optB88-vdW run on rutile GeO2 finished: volume = 9.6 Å³/atom [measured: volume 9.22 Å³/atom (diffraction)]
r2SCAN+rVV10 run on dolerophanite (Cu2O(SO4)) finished: volume = 11.7 Å³/atom [measured: volume 11.94 Å³/atom (diffraction)]